Calculated properties

Compound; Space group; Case; Theory; Remark; Result; expt.
scandium gallium nitride ScGaN2; P3m1; -; r²SCAN; -; average volume per atom 11.7 Å3/atom; -
lithium scandium gallium oxide LiSc2GaO; P4/mmm; -; r²SCAN; -; "density 4.08 g cm⁻³; energy above the lowest-energy combination of other phases -32 meV per atom; cohesion energy 4.71 eV/atom; DOS at EF 0.18 per eV per atom"; -
intermetallic SrMg2Cu2; C2/m; -; r²SCAN; -; lowest energy change on exchanging the positions of two dissimilar atoms 1.05 eV; -
Zr6Sb2N; Amm2; -; r²SCAN; -; "max. atomic moment 0.29 μ_B; magnetization 0.05 T; absolute spin polarisation at the Fermi level 9 %; energy of the lowest non-ferromagnetic order relative to the ferromagnetic state 39 meV per magnetic atom"; -
molybdenum germanide MoGe2; P6_222; (11-21) facet; r²SCAN; -; surface energy σ 1.28 J m⁻²; -
magnesium cobalt iodide Mg2Co2I; P6_3/mmc; -; r²SCAN; -; "density 4.79 g cm⁻³; energy above the lowest-energy combination of other phases 270 meV per atom; cohesion energy 2.92 eV/atom; DOS at EF 0.45 per eV per atom"; -
lithium strontium nitride LiSrN; P4_2/mmc; -; r²SCAN; -; "density 3.34 g cm⁻³; energy above the lowest-energy combination of other phases -15 meV per atom; cohesion energy 3.33 eV/atom"; -
indium gallium oxide InGaO2; R-3m; nitrogen at an interstitial site; r²SCAN; -; "N binding energy (one added atom) -3.22 eV; ΔV_rel(N_i) 10.5 Å3; difference in total cell magnetic moment (with minus without one interstitial N atom) 1 μ_B"; -
Sc6Al2O; Fm-3m; -; r²SCAN; -; average volume per atom 19.1 Å3/atom; -
YScO4; Cm; -; r²SCAN; -; static dielectric constant 12.9; -
gold hafnium oxide AuHf7O16; P1; -; r²SCAN; -; B0 210 GPa; -
intermetallic Cr3Ni7; C2/m; (110) facet; r²SCAN; -; work function φ 4.49 eV; -
LiSiB; F-43m; (111) facet; r2SCAN+rVV10; may be polar; surface energy σ 2.04 J m⁻²; -
mercury chromium oxide HgCrO4; Cmcm; -; r²SCAN; -; ΔEf -1.33 eV/atom; -
Fe2Ga3; P-3m1; -; revTPSS; -; magnetic moment per atom 0.00 μB per atom; -
Cu16Si8PoSe16S7; Pm; -; r2SCANh; -; calculated E_gap 1.67 eV; -
TaXe15N16H16O48F32; Cm; -; r2SCAN+D4; -; "density 3.30 g cm⁻³; energy above the lowest-energy combination of other phases 150 meV per atom"; -
copper indium telluride CuIn5Te8; C2; -; HSE06; -; calculated E_gap 0.99 eV; CuIn5Te8 (alloy, I-42m): band gap 0.94 eV (UV-vis absorption)
TiGeO3; R-3; scheme: MBD-FI, parts: layers; HSE06 without dispersion (on r2SCAN+U+rVV10's structures); -; exfoliation energy E_exf at the HSE06 level with no vdW term -2.1 meV Å⁻²; -
Ca4CoO6; R-3c; -; r2SCAN+U; -; O vacancy formation energy E_vac at the surface 1.87 eV; -
cadmium zinc sulfide Cd4ZnS5; R3m; gap: HSE06, wavelength: 589, thickness: 500; r2SCAN with independent particles and HSE06's gap; -; "polarization anisotropy of the absorption onset 0.09 eV; α at λ = 589 nm 0.00 per μm; theoretical maximum solar cell efficiency for a film 500 nm thick 17.1 %; IPA optical dielectric constant 5.26"; -
MgO; Fm-3m; -; r2SCAN+U+rVV10; -; calculated E_gap 5.70 eV; band gap 7.8 eV (rock-salt, approximate)
intermetallic Ta5W3; Im-3m; non-spin-polarized; r2SCAN+rVV10; -; "density 17.87 g cm⁻³; cohesion energy 8.42 eV/atom; DOS at EF 0.914 per eV per atom"; -
barium indium selenide BaIn4Se7; Pmn2_1; -; r2SCAN+rVV10; -; magnetic moment per atom 0.00 μB per atom; -